DFT results

Q: What does r2SCAN give for cubic Sr2ZrLaO6 (Fm-3m)?
A: The average volume per atom is 16.5 Å³/atom.

Task: estimate the PBEsol result for orthorhombic PbSnOH2 (Pmmn).
Answer: crystallographic density D_x 7.297 g/cm^3, mean nearest-neighbour distance 2.124 Å, lattice parameter a 7.415 Å, cell length b 7.654 Å, cell parameter along the c axis 5.516 Å and mean distance between the hydrogen site and the 4 closest atoms 2.407 Å

Q: What does PBEsol give for orthorhombic SeSnO4 (Cmmm)?
A: The average volume per atom is 12.0 Å³/atom.

Q: What does PBEsol give for cubic Mg3CdO4 (Pm-3m) (+2% biaxial strain in the (001) plane)?
A: The crystallographic density D_x is 4.757 g/cm^3, the mean nearest-neighbour distance is 2.165 Å, the shortest Cd nearest-neighbour distance is 2.165 Å, the distance from cadmium to the furthest atom in its first coordination sphere is 2.242 Å and the strain perpendicular to the (001) plane is -1.496 %.

Task: estimate the PBE result for orthorhombic Fe2CoPd (Pmmm).
Answer: average volume per atom 12.7 Å³/atom

Task: estimate the rev-vdW-DF2 result for GeZnO2 (P3m1) (remark: doubtful: the gap is so narrow that the bands may be inverted).
Answer: electron band mass 0.89 m0

Q: What does PET-OMAD-S (machine-learned potential) give for Ta2Zr3MoC6 (P3m1)?
A: The average volume per atom is 11.6 Å³/atom.

Task: estimate the LDA result for rocksalt GeS.
Answer: aggregate compressional wave velocity V_P 5.777 km s⁻¹, S-wave velocity of the polycrystalline material 3.541 km s⁻¹ and Debye temperature from elastic wave velocities 435.8 K

Task: estimate the LDA result for orthorhombic Li2MnCl4 (Fmmm).
Answer: highest spin magnetic moment among all atomic sites 4.214 μB

Q: What does PBE give for Ta2NbWO8 (C2/m) (C2/m order)?
A: The calculated electronic band gap is 0.00 eV.

Task: estimate the PBE result for orthorhombic HfSc (Cmmm).
Answer: crystallographic density D_x 7.991 g/cm^3, mean nearest-neighbour distance 3.105 Å, lattice parameter a 3.250 Å, cell length b 5.291 Å, cell parameter along the c axis 5.400 Å and mean distance between the scandium site and the 10 closest atoms 3.152 Å

Task: estimate the PBEsol result for tetragonal PbTi2SnO6 (P4/mmm) (at 4.5 GPa).
Answer: average volume per atom 11.7 Å³/atom

Measurements on CdSiO3 (P21/c) find a volume of 12.62 Å³/atom (293 K, diffraction).
Task: estimate the MACE-MPA-0 (machine-learned potential) result for rhombohedral CdSiO3 (R32).
Answer: average volume per atom 10.5 Å³/atom

Q: What does SevenNet-0 (machine-learned potential) give for cubic TiSiO4 (F-43m) (started as F-43m)?
A: The average volume per atom is 20.9 Å³/atom.

Q: What does WC give for orthorhombic SrCaRu2O6 (Imm2) (+2% uniaxial strain along [100], other dimensions held)?
A: The net magnetic moment μ is 0.37 μ_B/atom.

Task: estimate the PW91 result for tetragonal NaSn2 (I4/mmm) (on the lattice of NaIn2).
Answer: electronic DOS in a window of about ±0.2 eV centered on the Fermi energy 0.523 states/eV per atom and Fermi velocity averaged over the Fermi surface 8.670 10⁵ m/s